First-principles data

cubic CdTe; DFT (PBE); reciprocal of the direction-averaged inverse hole effective mass: 0.145 m_e [measured: hole mass = 0.72 mₑ (of the heavy hole)]
Sn₂ZrTiO₆ in No. 99; revPBE; calculated energy band gap: 1.23 eV
La₈O₈STe₃ in No. 123; DFT (PBEsol); D_calc: 6.549 g cm⁻³; mean distance to the closest neighbouring atom: 2.582 Å; unit cell dimension a: 4.042 Å; c: 25.67 Å; average La-site bond length (4 nearest neighbors): 2.355 Å
SbGaAlN3 in Cc; DFT (PBEsol); calculated minimum direct band gap: 1.756 eV
In₂SeS in No. 164, ordered P3m1 structure with 0% unlike-atom pairs; PBE+D3(BJ); D_calc: 5.071 g cm⁻³; mean distance to the closest neighbouring atom: 2.597 Å
In₂Cr₄O₉ in No. 55; PBE+U; volume per atom: 12.4 Å³ per atom
t-ZrO₂, +2.4% (001) biaxial strain; optB88-vdW (remark: without LO-TO splitting); highest optical phonon frequency at Γ: 613 cm^-1 [measured: unstrained ZrO2 (tetragonal, P42/nmc): highest zone-centre phonon = 648 cm⁻¹ (powder, Raman spectroscopy)]
YPb2BiO6 in Fm-3m; HSEsol; calculated minimum direct band gap: 3.309 eV
Na₂CaOF₂ in No. 123, +1% strain applied along the [001] axis; DFT (PBE); energy difference ΔE with respect to the unstrained lattice: 0.666 meV atom⁻¹; tension-positive uniaxial stress: 1.235 GPa
Li₂ClF in No. 123, +3% strain applied along the [100] axis; PBE+D3(BJ) (remark: doubtful); lowest q = 0 optical phonon frequency ν_opt (minus sign if imaginary): -227.5 cm^-1
Al3AsSb2 in P3m1, +1.5% uniaxial strain along [11-20]; DFT (PBE); unit cell dimension a: 4.279 Å; c: 21.11 Å; D_calc: 3.925 g cm⁻³; mean distance to the closest neighbouring atom: 2.591 Å; minimum first-shell coordination distance d_min of As: 2.501 Å; longest As–X distance (X = first-shell neighbor): 2.595 Å
Ga₂PSb in No. 160; MACE-MPA-0 (machine-learned potential); volume per atom: 25.3 Å³ per atom
Fe₂HfTiO₆ in No. 146, at 1.5 GPa; DFT-LDA; unit cell dimension a: 4.822 Å; c: 14.07 Å; D_calc: 7.631 g cm⁻³; mean distance to the closest neighbouring atom: 1.927 Å; minimum first-shell coordination distance d_min of Hf: 2.005 Å; longest Hf–X distance (X = first-shell neighbor): 2.116 Å
Y₂TaNbO₈ in No. 5, -3% strain applied along the [010] axis; DFT (r2SCAN); unit cell dimension a: 7.070 Å; cell parameter along the b axis: 10.65 Å; c: 5.111 Å; D_calc: 6.637 g cm⁻³; mean distance to the closest neighbouring atom: 1.962 Å; minimum first-shell coordination distance d_min of Ta: 1.869 Å
TiHf₂NbO₈ in No. 65; MACE-MPA-0 (machine-learned potential); incompressibility: 197 GPa
CdGeSe2 in P4mm; r2SCAN+rVV10; D_calc: 5.961 g cm⁻³; mean distance to the closest neighbouring atom: 2.721 Å; unit cell dimension a: 5.014 Å; c: 3.800 Å; average Ge-site bond length (4 nearest neighbors): 2.739 Å
TiSSe, two-dimensional crystal, constrained to the SnSSe lattice; DFT-LDA (remark: doubtful); VBM depth below vacuum: 5.80 eV
marcasite-type RuSb₂ in No. 58; AM05; ΔHf: -0.26 eV atom⁻¹ [measured: formation enthalpy = -50.39 kJ/mol (powder, high-temperature direct synthesis calorimetry)]
MgZnCl₄ in No. 115, +2% strain applied along the [110] axis; LAK; reciprocal of the direction-averaged inverse hole effective mass: 1.796 m_e
PbSnSSe in No. 38, at 6 GPa; DFT (r2SCAN); calculated minimum direct band gap: 0.833 eV
Ga₅AlN₆ in No. 157, +1% strain applied along the [112̄0] axis; GFN1-xTB (tight binding); volume per atom: 12.9 Å³ per atom
ZnS in P63/mmc; DFT (PBEsol); VRH shear modulus G: 13.80 GPa; Hill Young's modulus EH: 39.55 GPa; energy relative to the P63mc (form 1) phase: 293.5 meV atom⁻¹ [measured: ZnS (phase not stated): Young's modulus = 74.5 GPa (FLIR grade); ZnS (sphalerite, F-43m): shear modulus = 32.3 GPa]
InAl₂N₃ in No. 8, +2.4% (010) biaxial strain; MACE-MPA-0 (machine-learned potential); volume per atom: 12.6 Å³ per atom
C₃Si in No. 156, [0001], [11̄00] shear strain component = +3.6%; HSE06@PBE; calculated energy band gap: 2.07 eV